DFT results

formula	space group	case	theory	calculated E<sub>gap</sub> [eV]	experiment
rhombohedral ordered SnSe<sub>0.5</sub>Te<sub>0.5</sub>	R-3m, no. 166	-	BLYP	0.00	-
orthorhombic ordered PdGe<sub>0.5</sub>Si<sub>0.5</sub>	Pmc2<sub>1</sub>, no. 26	-	HSE12+SOC	0.00	-
tetragonal LaCdZnAl<sub>2</sub>	I-4m2, no. 119	-	r²SCAN	0.00	-
hexagonal TiTa<sub>2</sub>AlC<sub>2</sub>	P6<sub>3</sub>/mmc, no. 194	-	r²SCAN	0.00	-
rhombohedral ordered Ga<sub>0.5</sub>Al<sub>0.5</sub>N	R3m, no. 160	+1% uniaxial strain along [11-20], other dimensions held	HSE06	3.92	-
α-BeO	-	-2.25% uniaxial strain along [0001], other dimensions held	rSCAN	8.57	unstrained BeO (wurtzite, P63mc): band gap 10.6 eV
NaCuC2	P4/mmm	+1% biaxial strain in the (110) plane	HSE06	2.07	-
tetragonal ordered Cd<sub>0.25</sub>Mg<sub>0.75</sub>O	P-4m2, no. 115	-	TPSS	1.81	-
cubic HfFeIrIn	F-43m, no. 216	-	SOGGA	0.00	-
tetragonal Cu<sub>2</sub>SnSiAs<sub>4</sub>	I-42m, no. 121	-	LDA	0.00	-
Ga3AlN2P2	Cmm2	-	HSE06	0.35	-
Tl3VSe4	I-43m	+3% biaxial strain in the (111) plane	LDA	1.43	-